In the lab, Fe (Im-3m) shows a volume of 11.78 Å³/atom (298 K, diffraction). According to DFT (PBE), α-Fe (relaxed from bcc) has a volume per atom of 11.3 Å³/atom.
According to PET-OMat-S (machine-learned potential), monoclinic Ti2Co3PtSi2 (space group Pm) has an enthalpy of formation of -0.47 eV per atom.
According to PBE+D3(BJ), orthorhombic Mo3WS8 (space group Imm2) (-0.5% isotropic strain within the (010) plane) has a length of lattice vector a of 3.134 Å, a unit cell dimension b of 24.21 Å, a cell parameter along the c axis of 5.429 Å, a density ρ of 5.872 g/cm³, a mean nearest-neighbor separation of 2.397 Å and a shortest center-to-vertex distance in the S coordination polyhedron of 2.396 Å.
At the MACE-MPA-0 (machine-learned potential) level, orthorhombic Ni2FeMn (space group Pmmm) shows a volume per atom of 11.6 Å³/atom.
According to DFT (PBEsol), monoclinic Al2GaYN4 (space group C2/m) (ε_[100] = +1%, uniaxial) has a volume per atom of 10.2 Å³/atom.
According to PBE+D3(BJ), trigonal W2Nb2S7Se (space group P3m1) (+3% axial strain along [1-100] at fixed cross-section) (remark: doubtful) has a density of electronic states g(E) within roughly 0.4 eV on either side of the Fermi level of 0.362 states/eV per atom.
According to PBE+D2, trigonal Sc2Ge2Se5 (space group P-3m1) has an average electron effective mass of 0.24 m_e.
At the DFT (r2SCAN) level, tetragonal AlCuCoPt (space group P4mm) shows a net magnetic moment μ of 0.35 Bohr magnetons per atom.
According to PET-MAD-S 1.6+D3(BJ) (machine-learned potential), tetragonal SnCdCa2Cl8 (space group P4mm) has a volume per atom of 27.2 Å³/atom.
At the DFT (PBEsol) level, cubic Sb4Si3O12 (space group I-43d) shows a direction-averaged hole mass m_h (harmonic mean) of 1.805 m_e.
At the rigid-ion Morse (force field) level, orthorhombic Zr2TiO6 (space group Immm) shows a lowest optical phonon frequency at Γ (imaginary shown as negative) of -48.72 cm^-1.
According to PBE+D3(BJ), hexagonal MoSeTe (space group P63mc) has a c13 of 15.63 GPa, a c33 of 72.06 GPa, a c44 of 26.98 GPa and a polycrystalline Poisson's ratio ν (Hill average) of 0.192.
At the DFT (r2SCAN) level, orthorhombic TiZr2NbO8 (space group C222) (remark: doubtful) shows a net magnetic moment μ of 0.07 Bohr magnetons per atom.
At the DFT (PBEsol) level, monoclinic ZnMg2CdO4 (space group Pm) (applied [010]–[001] shear of +1.12%) shows an average electron effective mass of 0.24 m_e.
Experiment gives Nb2O5 (C2/c) a volume of 11.91 Å³/atom (diffraction). At the MACE-MPA-0 (machine-learned potential) level, tetragonal Nb2O5 (space group I4/mmm) shows a volume per atom of 19.4 Å³/atom.
According to SevenNet-l3i5 (machine-learned potential), rhombohedral HfMnO3 (space group R3c) has a volume per atom of 12.3 Å³/atom.
As measured, SnO (P4/nmm) has a band gap of 0.7 eV (indirect, approximate). At the GLLB-SC level, orthorhombic SnO (space group Cmc21) shows a theoretical band gap E_g of 2.38 eV.
According to DFT (PBEsol), orthorhombic NbTiSi4 (space group Amm2) has a volume per atom of 14.3 Å³/atom.
At the PET-OMAD-S (machine-learned potential) level, rhombohedral ZnCd4Mg2S7 (space group R-3m) (+1% isotropic strain within the (0001) plane) shows a volume per atom of 18.7 Å³/atom.
At the PBE+D3(BJ) level, Sc2SSeTe (space group R3m) shows a density ρ of 4.473 g/cm³, a mean nearest-neighbor separation of 2.633 Å, a length of lattice vector a of 3.892 Å and a cell parameter along the c axis of 27.89 Å.
At the DFT (PBEsol) level, tetragonal LuTe2 (space group P4/nmm) shows an enthalpy of formation of -1.04 eV per atom.
In the lab, unstrained ZnSe (wurtzite, P63mc) shows a band gap of 2.8 eV (0 K, direct). According to HSE06@PBE, hexagonal ZnSe ((0001) biaxial strain, ε_∥ = +2%, ε_⊥ = 0) has a theoretical band gap E_g of 2.00 eV.
At the MS2 level, hexagonal AlP (space group P-6m2) (remark: doubtful: it includes the strain energy of another functional's geometry) shows a relative energy vs. the wurtzite polymorph of 610.8 meV/atom.
At the SevenNet-0+D3(BJ) (machine-learned potential) level, monoclinic ZnHg2Te3 (space group C2) (remark: doubtful: it relaxed to a cell whose proportions differ from the given one's by over 8%) shows an isotropic shear modulus μ (Hill approximation) of 6.51 GPa, a Young's modulus (Voigt–Reuss–Hill average) of 17.76 GPa, a polycrystalline Poisson's ratio ν (Hill average) of 0.365, a longitudinal sound velocity v_l (polycrystalline) of 1.944 km/s, a polycrystalline transverse sound velocity of 0.897 km/s and a Debye temperature (elastic) of 97.83 K.